compound & space group & case & functional & remark & result & measured \\
\hline
rocksalt TiC & Fm$\bar{3}$m & +1.5% biaxial strain parallel to (001), zero out-of-plane strain & PBEsol & - & min. optical phonon freq. at Γ (imag. as negative) 498.9 cm^-1 & - \\
beta-NiZn & Pm-3m & -1.2% uniaxial strain along [001] & r²SCAN & doubtful & strain energy per atom 0.148 meV/atom & - \\
WSe$_{2}$ & P4$_{2}$/mnm & - & PBEsol & without LO-TO splitting & highest-frequency Γ mode without LO–TO splitting 294 cm^-1 & WSe2 (P63/mmc): highest zone-centre phonon = 310 cm⁻¹ (resonant Raman scattering) \\
Sr3AlAs3 & Cmce & - & LAK & - & harmonic mean of the directional hole effective masses 0.588 m₀ & - \\
VLiF$_{3}$ & R$\bar{3}$ & - & r2SCANh & - & net magnetic moment μ 0.0 μB per atom & - \\
AlN & F-43m & +1% biaxial strain in the (111) plane & PBE+D3(BJ)-ATM & - & calculated band-gap energy 3.2 eV & unstrained AlN (zincblende, F-43m): band gap = 5.34 eV \\
PtPdGeSi & Pm & - & PBE & - & cell volume per atom 16 Å^3/atom & - \\
TiZrHf$_{2}$N$_{4}$ & P2/m & - & MACE-MPA-0 (machine-learned potential) & without LO-TO splitting & highest-frequency Γ mode without LO–TO splitting 538 cm^-1 & - \\
Cu$_{4}$ICl$_{3}$ & P$\bar{4}$3m & -3% equibiaxial strain in (111) & PBEsol & - & harmonic mean of the directional hole effective masses 0.834 m₀; strain energy per atom 8.156 meV/atom; half-trace of the in-plane stress tensor (compression negative) -1.354 GPa & - \\
WTeO$_{6}$ & P4mm & - & PBE & - & cell volume per atom 15 Å^3/atom & - \\
Si$_{2}$CGe & P$\bar{4}$m2 & -1% equibiaxial strain in (001) & PET-OMAD-S (machine-learned potential) & - & strain energy per atom 1.708 meV/atom; half-trace of the in-plane stress tensor (compression negative) -1.770 GPa & - \\
HgSeWO$_{6}$ & P$\bar{4}$2$_{1}$m & - & r2SCAN+rVV10 & doubtful: it includes the strain energy of another functional's geometry & formation energy from the elements -1.3 eV atom⁻¹ & - \\
Pt$_{4}$GeSi$_{3}$ & Pm & - & PBE & - & cell volume per atom 16 Å^3/atom & - \\
GaAl$_{2}$BNP$_{3}$ & Amm2 & - & PBEsol & - & unit-cell edge length a 3.476 angstrom; length of lattice vector b 7.090 angstrom; cell length c 10.08 angstrom; calculated density 3.227 g/cm3; average distance from each atom to its closest neighbor 1.962 angstrom & - \\
SnSi$_{9}$C$_{2}$ & Cm & under uniaxial strain of -2% in the [010] direction & PBEsol & doubtful & strain energy per atom 3.217 meV/atom & - \\
BiNbC2 & P63mc & - & r2SCAN+D3(BJ)-ATM & - & cell volume per atom 19 Å^3/atom & - \\
PbSi3C2Ge2 & P3m1 & - & rVV10 & - & unit-cell edge length a 3.225 angstrom; cell length c 15.24 angstrom; calculated density 5.575 g/cm3; average distance from each atom to its closest neighbor 2.184 angstrom & - \\
Ni$_{5}$Pt$_{3}$CoFe$_{3}$ & Pmmm & strained +0.75% in shear between [001] and [100] & PBE & - & average DOS within approximately ±0.4 eV of the Fermi level 0.827 states/eV per atom; degree of spin polarisation around E$_{F}$ -52.10 %; highest spin magnetic moment among all atomic sites 3.051 μ_B & - \\
wurtzite SnC & P63mc & - & PBE & - & calculated density 6.645 g/cm3; average distance from each atom to its closest neighbor 2.195 angstrom; unit-cell edge length a 3.585 angstrom; cell length c 5.869 angstrom; mean distance between the tin site and the 4 closest atoms 2.197 angstrom & - \\
AlAgO$_{2}$ & Pna2$_{1}$ & -1.2% equibiaxial strain in (010) & PBEsol & - & min. optical phonon freq. at Γ (imag. as negative) 46.91 cm^-1 & - \\
TaSi$_{3}$Ge$_{4}$ & P$\bar{4}$3m & - & PBE & - & bulk elastic modulus 70 GPa & - \\
MoW & Cmme & +1% equibiaxial strain in (100) & r²SCAN & - & cell volume per atom 16 Å^3/atom & - \\
Au$_{3}$Eu$_{3}$Sb$_{4}$ & I$\bar{4}$3d & - & PBE+U & - & formation energy from the elements -0.7 eV atom⁻¹ & - \\
Ba8As4OH2 & I4/mmm & - & r²SCAN & - & harmonic mean of the directional hole effective masses 0.436 m₀; modulus of rigidity (Hill average) 20.28 GPa; E$_{Hill}$ 51.80 GPa; c$_{11}$ 70.19 GPa; c$_{12}$ 25.56 GPa & - \\
Al$_{2}$Ni$_{4}$NbTi & P4/mmm & - & PET-OMat-S (machine-learned potential) & - & c$_{44}$ 82.12 GPa & - \\
Ta3WVC5 & Imm2 & +2% biaxial strain in the (001) plane & PBEsol & - & cell volume per atom 11 Å^3/atom & - \\
Ag & - & - & revPBE & - & cell volume per atom 18 Å^3/atom & volume = 16.87 Å³/atom (diffraction) \\
Ni$_{3}$IrSi$_{4}$ & Pm & - & r²SCAN & doubtful: it includes the strain energy of another functional's geometry & formation energy from the elements -0.5 eV atom⁻¹ & - \\
NiIr & R$\bar{3}$m & - & PBEsol & - & cell volume per atom 12 Å^3/atom & - \\
D019 SnFe$_{3}$ & P6$_{3}$/mmc & -0.5% equibiaxial strain in (0001) & PBE & - & unit-cell edge length a 5.436 angstrom; cell length c 4.326 angstrom; calculated density 8.586 g/cm3; average distance from each atom to its closest neighbor 2.530 angstrom; shortest Sn nearest-neighbour distance 2.722 angstrom; first-shell Sn bond distance (max.) 2.760 angstrom & unstrained SnFe3 (D0_19, P63/mmc): a = 5.44, c = 4.36 Å (oxygen-stabilised phase) \\
BAl$_{3}$P$_{2}$As$_{2}$ & Pmm2 & - & PBE & - & cell volume per atom 20 Å^3/atom & - \\
SnSiO$_{4}$ & Cmmm & +0.5% equibiaxial strain in (001) & PET-OMAD-S (machine-learned potential) & - & cell volume per atom 10 Å^3/atom & - \\